1. Hg₃SeTe₂ (space group I-4m2, tetragonal), As(Se) defect, substitution level 1/5: PBE0 maximum local spin moment 0.174 Bohr magnetons
2. GeCrTe3, sheet: GGA-PBEsol maximum local spin moment 2.917 Bohr magnetons
3. KRbNiO₂ (space group Cmcm, orthorhombic): PBE+U maximum local spin moment 1.524 Bohr magnetons
4. SrNiO2 (space group Cmcm), (001) surface, 7.4 Å film: GGA-PBEsol maximum local spin moment 1.135 Bohr magnetons
5. InGaAl₄N₆ (space group Cm, monoclinic), Hᵢ× defect, supercell size: 36 atoms: GGA-PBEsol maximum local spin moment 0.163 Bohr magnetons
6. vanadium(III) oxychloride (space group Pmmn, orthorhombic), Se(Cl) defect, doped with 25% selenium and biaxially strained by +1.5% in the (001) plane: LDA+U (remark: doubtful: the result may have an error that comes from the set-up or the analysis) maximum local spin moment 1.449 Bohr magnetons
7. LiCrF₄ (space group P2/m, monoclinic): GGA-PBE maximum local spin moment 3.009 Bohr magnetons
8. NaCrSe2 (space group R-3m): AM05 maximum local spin moment 3.045 Bohr magnetons [observed: ordered moment = 2.3 μB (for Cr, neutron diffraction)]
9. manganese disulfide (space group Fd-3m, cubic): HSE maximum local spin moment 3.355 Bohr magnetons [observed: MnS2 (pyrite, Pa-3): ordered moment = 5 μB (for Mn)]
10. FePb₂TaO₆ (space group Fm-3m, cubic): BLYP maximum local spin moment 3.982 Bohr magnetons [observed: FePb2TaO6 (alloy, R3m): ordered moment = 3.08 μB (for Fe, 10 K, neutron powder diffraction)]
11. MoTiS3Te (space group P3m1): GGA-PBEsol maximum local spin moment 0.219 Bohr magnetons
12. L10 NiFe (space group P4/mmm, tetragonal), (110) surface, 7.1 Å thick: GGA-PBEsol maximum local spin moment 2.969 Bohr magnetons
13. LiCrS₂ (space group C2/m, monoclinic): GGA-PBEsol maximum local spin moment 2.524 Bohr magnetons [observed: LiCrS2 (P-3m1): ordered moment = 2.26 μB (for Cr, powder neutron diffraction)]
14. LiNbO3-type ScFeO3 (space group R3c): r2SCAN+rVV10 maximum local spin moment 3.984 Bohr magnetons [observed: ordered moment = 3.71 μB (for Fe, roughly, at 5 K)]
15. CuFeMn₂O₆ (space group R3, rhombohedral): GGA-PBEsol maximum local spin moment 3.333 Bohr magnetons
16. sodium orthovanadate (space group I-42m, tetragonal), Mo(V) defect, (001)-oriented, in-plane biaxial strain of +2.4%, 1 of 4 sites doped: GGA-PBEsol (remark: doubtful) maximum local spin moment 0.301 Bohr magnetons
17. Zn18Te17Cl (space group R3m): r²SCAN (remark: doubtful) maximum local spin moment 0.013 Bohr magnetons
18. B₄NP₃ (space group Pmm2, orthorhombic), Bᵢ× defect, supercell size: 32 atoms: PBE+D3 maximum local spin moment 0.414 Bohr magnetons
19. LaYNb₂O₈ (space group C2, monoclinic), N(O) defect (site 4 of 4), substitution level 1/16: GGA-PBE (remark: doubtful) maximum local spin moment 0.465 Bohr magnetons
20. Ba₂MnMoO₆ (space group I4/mmm, tetragonal): GGA-PBE (remark: doubtful: the moment doesn't fit the electron count, so bands are partly filled on this k-mesh) maximum local spin moment 4.272 Bohr magnetons [observed: Ba2MnMoO6 (Fm-3m): ordered moment = 3.87 μB (for Mn, 1.5 K, neutron powder diffraction)]
21. BaSrS2O6 (space group Pm), Bi substituting for S (site 2 of 2), 12.5% Bi: PBE+D3(BJ) maximum local spin moment 0.235 Bohr magnetons
22. Cs₂MoTlF₆ (space group Fm-3m, cubic), (110) surface, 13.5 Å thick: r²SCAN maximum local spin moment 1.690 Bohr magnetons
23. NaGe₃P₃ (space group Pmc2₁, orthorhombic), V(P)× defect (site 3 of 3), supercell size: 28 atoms: r²SCAN (remark: doubtful: the cell, or its vacuum, may be too small for this result) maximum local spin moment 0.086 Bohr magnetons
24. rhombohedral chromium(III) chloride (space group R-3, rhombohedral): DFT-LDA maximum local spin moment 3.123 Bohr magnetons [observed: ordered moment = 2.86 μB (single crystal, for Cr, 5.5 K, single-crystal neutron diffraction)]
25. CsNiCl3 (space group P63/mmc): DFT-LDA maximum local spin moment 1.367 Bohr magnetons [observed: ordered moment = 1.1 μB (for Ni, neutron diffraction)]
26. LiNbO3-type lithium tantalate, Ta(Li)× defect, supercell size: 40 atoms: GGA-PBEsol (remark: doubtful) maximum local spin moment 0.677 Bohr magnetons
27. ilmenite NiTiO3 (space group R-3), (10-11) surface, 8.4 Å film: GGA-PBE maximum local spin moment 1.523 Bohr magnetons
28. VGe₃ (space group Pm-3n, cubic), Hᵢ× defect, supercell size: 32 atoms: GGA-PBEsol (remark: doubtful: the result may have an error that comes from the set-up or the analysis) maximum local spin moment 0.877 Bohr magnetons
29. B2 FeCo: GGA-PBEsol maximum local spin moment 2.704 Bohr magnetons [observed: ordered moment = 3 μB (B2, for Fe, ordered alloy, approximate value, polarised neutron diffraction)]
30. Na₂NiTiO₄ (space group P2/m, monoclinic), Ni(Na)× defect (site 2 of 2), supercell size: 32 atoms: GGA-PBE (remark: doubtful: the cell's symmetry or starting geometry may have kept it from a lower structure) maximum local spin moment 1.518 Bohr magnetons
31. TiSn₂Se₆ (space group P-3m1, trigonal), In(Sn) defect, substitution level 1/8: PBE+D3(BJ) maximum local spin moment 0.051 Bohr magnetons
32. CsHClF (space group Ima2, orthorhombic), Se(Cl) defect, substitution level 1/8: GGA-PBEsol (remark: doubtful) maximum local spin moment 0.211 Bohr magnetons